DFT results

[r2SCAN] V3FeO6F2 (Amm2, no. 38): maximum local spin moment = 4.120 Bohr magnetons
[PBE+U] Hf2Ni2BaO8 (R-3, no. 148): maximum local spin moment = 2.170 Bohr magnetons
[PBE] Al2BiTiO6 (R3, no. 146): maximum local spin moment = 0.743 Bohr magnetons
[PBE] FeNiO2 (C2/m): maximum local spin moment = 3.186 Bohr magnetons
[r2SCAN] VZr3Ba4O12 (P4/mmm, no. 123): maximum local spin moment = 0.980 Bohr magnetons
[PBE+U] Co2Fe2EuGe2 (Pnnm, no. 58): maximum local spin moment = 6.710 Bohr magnetons
[PBE+U] GaNiBaF7 (C2/c, no. 15): maximum local spin moment = 1.840 Bohr magnetons
[HSE06] SnMn3N (P-4m2, no. 115): maximum local spin moment = 3.727 Bohr magnetons; vs experiment: SnMn3N (Pm-3m): ordered moment = 2.5 μB (powder, for Mn, 250 K, neutron diffraction)
[PBE+U] KNiFeF6 (C2/c): maximum local spin moment = 4.420 Bohr magnetons
[PBE] FeAgC2O6 (R-3, no. 148), [0001] axis strained uniaxially by -1% (remark: not the ground state): maximum local spin moment = 3.805 Bohr magnetons, strain energy = 0.161 meV atom⁻¹, uniaxial stress (tension positive) = -0.486 GPa
[HSEsol] FeHgBa2S4 (P4/mmm, no. 123): maximum local spin moment = 3.412 Bohr magnetons
[PBE+U] Co2AgLiO4 (P63/mmc, no. 194): maximum local spin moment = 0.000 Bohr magnetons
[PBEsol] MnCsCl3 (R-3m, no. 166), [1-100] axis strained uniaxially by +1.5% (remark: not the ground state): maximum local spin moment = 4.423 Bohr magnetons, strain energy = 0.473 meV atom⁻¹, uniaxial stress (tension positive) = 0.442 GPa
[PBE] IrCdSr3O6 (R-3c, no. 167): maximum local spin moment = 0.536 Bohr magnetons
[LDA] CdMnTe2 (R3m, no. 160), pressurized to 1 GPa (remark: not the ground state): maximum local spin moment = 4.715 Bohr magnetons
[PBEsol+U] rhombohedral FeBiO3, pressurized to 3 GPa: maximum local spin moment = 4.171 Bohr magnetons; vs experiment: FeBiO3 (R3c) at ambient pressure: ordered moment = 3.75 μB (for Fe)
[r2SCAN] sarcopside Fe3P2O8 (P21/c): maximum local spin moment = 3.660 Bohr magnetons
[r2SCAN] Fe3Cr5O14 (P31m, no. 157): maximum local spin moment = 3.670 Bohr magnetons
[PBE] Li2CuF4 (P21/c): maximum local spin moment = 0.687 Bohr magnetons
[LDA+U] CdI2-type VCl2 (P-3m1) (remark: not the ground state): maximum local spin moment = 2.701 Bohr magnetons
[LDA+U] MnCoF4 (Cmmm): maximum local spin moment = 4.537 Bohr magnetons
[PBE] Fe4LiNa3Se8 (P1, no. 1) (remark: doubtful): maximum local spin moment = 3.133 Bohr magnetons
[LDA+U] WNiCa2O6 (Fm-3m, no. 225): maximum local spin moment = 1.649 Bohr magnetons; vs experiment: WNiCa2O6 (P21/c): ordered moment = 1.94 μB (for Ni, 10 K, neutron powder diffraction)
[PBE+U] Li4SbFe3O8 (C2/m, no. 12): maximum local spin moment = 4.270 Bohr magnetons
[PBE] PdMnLa2Si2 (P21/c, no. 14): maximum local spin moment = 2.990 Bohr magnetons
[LDA] Cr2Ca2O5 (Pbam, no. 55) (remark: not the ground state): maximum local spin moment = 2.607 Bohr magnetons
[r2SCAN] FeK2S2O6 (C2/m, no. 12): maximum local spin moment = 3.670 Bohr magnetons
[r2SCAN] MnSr2Si2O7 (P-421m, no. 113): maximum local spin moment = 4.500 Bohr magnetons
[r²SCAN+rVV10] Ti2Cl3I3 (Pm, no. 6), [010] axis strained uniaxially by +2.25%: maximum local spin moment = 0.033 Bohr magnetons
[PBE] half-Heusler NiTbSb: maximum local spin moment = 5.782 Bohr magnetons
[r2SCAN] MnNa2Cl4 (Pbam, no. 55), [001] axis strained uniaxially by +3%: maximum local spin moment = 4.448 Bohr magnetons
[r2SCAN] calcite-type NiCO3: maximum local spin moment = 1.681 Bohr magnetons; vs experiment: ordered moment = 1.9 μB (for Ni, at 4.5 K, by neutron diffraction, on a powder)